Simulation summary

Task: estimate the DFT (r2SCAN) result for Ni2Pt in Cm.
Answer: volume 12.5 Å³ per atom

Task: estimate the DFT (r2SCAN) result for Y2Ag2Au in I4/mmm.
Answer: volume 22.0 Å³ per atom

Task: estimate the DFT (r2SCAN) result for Rh2PtB2 in Cc.
Answer: volume 11.4 Å³ per atom

Task: estimate the r2SCAN+rVV10 result for GdScH2Cl4 in P-6m2.
Answer: volume 18.4 Å³ per atom

Q: What does r2SCAN+rVV10 give for Rb5CuAs2 in P63/mmc?
A: The volume is 36.6 Å³ per atom.

Q: What does r2SCAN+rVV10 give for LaGaSb2 in P6/mmm?
A: The volume is 27.3 Å³ per atom.

Q: What does DFT (r2SCAN) give for SrFeAgP in P4/nmm?
A: The volume is 20.9 Å³ per atom.

Q: What does DFT (r2SCAN) give for YbAl2As2O7 in R32?
A: The volume is 14.4 Å³ per atom.

Task: estimate the r2SCAN+rVV10 result for CsHoSnCl6 in P312.
Answer: volume 36.0 Å³ per atom

In experiments on Ca2P2O7 (P41), the volume is 12.27 Å³/atom (diffraction).
Task: estimate the DFT (r2SCAN) result for Ca2P2O7 in C2/m.
Answer: volume 13.1 Å³ per atom

Task: estimate the r2SCAN+rVV10 result for C20H12Cl2N2Pd in P-1.
Answer: volume 11.4 Å³ per atom

Task: estimate the DFT (r2SCAN) result for Y2FeCo in Amm2.
Answer: volume 21.4 Å³ per atom

Q: What does DFT (r2SCAN) give for Cu6AuIn in P-6m2?
A: The volume is 13.4 Å³ per atom.

Task: estimate the r2SCAN+rVV10 result for BaSbAs in Amm2.
Answer: volume 32.1 Å³ per atom

Task: estimate the r2SCAN+U result for MnIn3O6 in R-3.
Answer: volume 12.5 Å³ per atom

Q: What does DFT (r2SCAN) give for Zr5Ir2Bi2 in Cmce?
A: The volume is 23.0 Å³ per atom.

Q: What does r2SCAN+rVV10 give for PmPaSe4 in C2/m?
A: The volume is 31.1 Å³ per atom.

Task: estimate the DFT (r2SCAN) result for LiCmP4O12 in C2/c.
Answer: volume 12.7 Å³ per atom

Q: What does DFT (r2SCAN) give for ordered Ni3Sb0.5As0.5 in P4/mmm?
A: The volume is 11.9 Å³ per atom.

Task: estimate the DFT (r2SCAN) result for Mg15Sb in P-6m2.
Answer: volume 22.6 Å³ per atom

Q: What does DFT (r2SCAN) give for LaAuZnAs2 in P3m1?
A: The volume is 22.8 Å³ per atom.

Q: What does DFT (r2SCAN) give for Ca2Mn2Zn15 in R-3m?
A: The volume is 15.9 Å³ per atom.

Task: estimate the DFT (r2SCAN) result for HoCd3 in Cmcm.
Answer: volume 22.9 Å³ per atom

Q: What does DFT (r2SCAN) give for Ta5V in Cmcm?
A: The volume is 17.6 Å³ per atom.